1. gamma-TaNO, +1.6% biaxial strain in the (001) plane: DFT (PBEsol) calculated direct gap Eg,dir 2.340 eV [experiment: unstrained TaNO (C2/m): smallest direct gap = 2.59 eV (powder, optical)]
2. Mg2ScPO2 (I4/mmm): r²SCAN+rVV10 (remark: doubtful: the gap is so narrow that the bands may be crossed or inverted) calculated direct gap Eg,dir 0.040 eV
3. NaCl-type LiI: LDA (VWN) calculated direct gap Eg,dir 4.274 eV [experiment: band gap = 6.0 eV]
4. Ga2SeS (P-6m2), -0.8% uniaxial strain along [11-20]: HSE06@PBE calculated direct gap Eg,dir 1.845 eV
5. Ba3HfSn2O9 (Cmmm): DFT (PBEsol) calculated direct gap Eg,dir 2.355 eV
6. rock-salt YbS (Fm-3m): r²SCAN0 calculated direct gap Eg,dir 1.964 eV
7. NaLiTaNbO6 (R3): HSE06@PBE calculated direct gap Eg,dir 5.111 eV
8. InGa3Al2N6 (R3), +3% biaxial strain in the (0001) plane: HSE06@PBE calculated direct gap Eg,dir 2.773 eV